At the PBEsol level, Zn2SiO4 [I-42d] (-3% biaxial strain in the (001) plane) shows a strain energy of 6.133 meV/atom and an average in-plane normal stress (+ tensile, − compressive) of -2.819 GPa.

At the SCAN level, M-yttrium orthotantalate [No. 15] shows a theoretical E_gap of 4.52 eV. In experiments on YTaO4 (C2/c), the optical gap is 5.0 eV (single crystal, absorption edge from Tauc plots of polarized transmittance).

According to PBEsol, trigonal Nb4BCP2 [No. 164] has a ρ of 6.994 g/cm³, a mean NN distance of 2.314 Å, a unit cell dimension a of 3.291 Å, a lattice parameter c of 11.55 Å and a mean bond length between the P site and its 6 nearest neighbours of 2.552 Å.

At the LDA level, orthorhombic LiFeNbO4 [No. 74] (-2.4% uniaxial strain parallel to [100]) shows a unit cell dimension a of 5.667 Å, a lattice parameter b of 6.093 Å, a lattice parameter c of 8.588 Å, a ρ of 4.920 g/cm³, a mean NN distance of 1.969 Å and a smallest first-neighbour distance of lithium of 1.952 Å.

According to PBE, orthorhombic RuCo4Si10 [No. 71] (under biaxial strain of -1.5% in the (001) plane) has a density of states N(E) averaged over approximately EF ± 0.4 eV of 0.415 states/eV per atom, a strain energy of 5.054 meV/atom and an average in-plane normal stress (+ tensile, − compressive) of -4.171 GPa.

At the GW (G0W0 from PBE) level, cubic NaTaO3 [Pm-3m] (+4.5% shear strain between [110] and [001]) shows a theoretical E_gap of 3.48 eV. When NaTaO3 (perovskite) is measured, the band gap is 4.0 eV (undoped photocatalyst).

According to PBE, rhombohedral Al5N2PAs2 [No. 160] (-1.6% uniaxial strain parallel to [0001]) has an average lateral strain of 0.464 %.

At the LDA level, YGe2TaO6 [Fm-3m] (on the lattice of ScGe2TaO6) shows a hole effective mass (harmonic mean over directions) of 0.487 m₀.